DFT results

- KCuTeN2 [P-4m2]: PET-OMat-S (machine-learned potential) formation energy 0.7 eV per atom
- GaTlZnO₄ [R3m, No. 160], at 4.5 GPa: WC electron effective mass 0.14 electron masses
- AlScY₂Ba₄Se₁₀ [Cm, No. 8]: PET-OMat-S (machine-learned potential) bulk modulus 29 GPa
- ordered Hf₀.₅Ti₀.₅O₂ [I4₁md, No. 109], +0.75% biaxial strain in the (001) plane: DFT-HSE06 calculated smallest direct gap 4.081 eV
- TlV₄O₁₀ [C2/m, No. 12]: PBE+U volume 14 Å³ per atom; vs lab value: volume = 13.49 Å³/atom (diffraction)
- Sn₂CSi₅ [Cmm2, No. 35], at 1 GPa: PBE0 (remark: doubtful: the k-points may have missed a band edge, or a crossing of bands) calculated smallest direct gap 0.419 eV
- Ta [Im-3m], +4.5% biaxial strain in the (110) plane: DFT-PBEsol density of states within about 0.2 eV of the Fermi level 1.447 states/eV per atom, mean Fermi velocity 5.500 10⁵ m/s, energy relative to the unstrained cell 55.26 meV/atom, mean in-plane stress, positive in tension 9.651 GPa
- RhCa₂O₄ [Cmce, No. 64]: DFT (LDA) (remark: doubtful) volume 12 Å³ per atom
- indium monoarsenide (InAs), +2.25% biaxial strain in the (110) plane: GFN1-xTB (tight binding) (remark: without LO-TO splitting) highest zone-center phonon 220 cm⁻¹; vs lab value: unstrained InAs (F-43m): highest zone-centre phonon = 217 cm⁻¹ (at room temperature, by Raman scattering)
- BiScSb₂Se₆, 2D slab: DFT-r2SCAN mean distance to the nearest neighbour 2.726 Å, height between the outermost atoms 6.804 Å, lattice constant a 4.006 Å, lattice constant b 7.121 Å, mean distance from the Se site to its first shell of neighbours 2.891 Å
- CuFe₅Se₆ [R3̄, No. 148], +1.5% biaxial strain in the (0001) plane: DFT-PBE magnetic moment 0.9 μB per atom
- Ga2Te3 [R-3m]: r²SCAN+rVV10 (remark: doubtful: it includes the strain energy of another functional's geometry) formation energy -0.2 eV per atom; vs lab value: Ga2Te3 (α, F-43m): formation enthalpy = -239 kJ/mol
- C15 Mo₂Zr, +1.6% uniaxial strain along [110]: EAM (force field) energy relative to the unstrained cell 3.324 meV/atom, uniaxial stress, positive in tension 3.644 GPa
- InBN2 [P-6m2]: DFT (LDA) formation energy 1.0 eV per atom
- Al₂NiRh [P4/mmm, No. 123], -1.2% uniaxial strain along [001]: DFT-PBE lowest optical phonon at the zone centre (negative if imaginary) 147.6 cm⁻¹
- MnLi₂F₄ [Cmmm, No. 65], -1% biaxial strain in the (001) plane: DFT-PBEsol calculated band gap 1.9 eV
- Ir₃TiO₈ [C2/m, No. 12], at 10 GPa: PET-OMAD-S (machine-learned potential) volume 10 Å³ per atom
- niobium monophosphide (NbP) [I4₁md, No. 109], +1.6% uniaxial strain along [110]: DFT-PBEsol volume 16 Å³ per atom
- ordered Si₀.₅Ge₀.₅O₂ [Cmmm, No. 65]: DFT (LDA) formation energy -2.6 eV per atom
- Hf2ZrCN2 [C2/m], C2/m order: DFT-r2SCAN density of states within about 0.4 eV of the Fermi level 0.248 states/eV per atom
- NaLaTi2O6 [P4/mmm], +2.25% shear strain between [110] and [001]: DFT-PBEsol mean distance to the nearest neighbour 2.074 Å, shortest distance from O to its first shell of neighbours 1.879 Å, longest distance from O to its first shell of neighbours 2.017 Å
- SnGe₂Se₃ [C2/m, No. 12], at 3 GPa: DFT-PBE longest distance from Ge to its first shell of neighbours 2.859 Å, change in volume -5.071 %
- ordered TlGaSe₀.₅Te₁.₅ [Fmm2, No. 42]: DFT-PBEsol volume 29 Å³ per atom
- MnFeNi2 [C2/m]: MEAM (force field) (remark: not the ground state) bulk modulus 174 GPa